tetragonal calcium molybdenum oxide (CaMoO4) in I4_1/amd by G0W0@r²SCAN -> theoretical band gap by G0W0 6.47 eV; vs observed: CaMoO4 (tetragonal scheelite, I41/a): band gap 4.5 eV (single crystal, optical absorption)
BaCeO3 in Pnma by DFT-r2SCAN -> shear modulus 51 GPa, Young's modulus 133 GPa
orthorhombic Ti-Sn compound Ti2Sn3 (021) surface in Cmce by DFT-r2SCAN -> surface energy 1.1 J/m2
tetragonal Al2TeS2 in I4_1md by DFT-r2SCAN -> theoretical band gap 3.1 eV